DFT results

Ag2InGaSe4 (space group No. 82); GW (G₀W₀@r2SCAN); computed minimum direct band gap: 2.614 eV [expt.: AgGa0.5In0.5Se2 (alloy, I-42d): band gap 1.4 eV (optical transmission edge)]
CH7N7O4 (space group Pc); DD-r2SCANH; computed band gap: 6.0 eV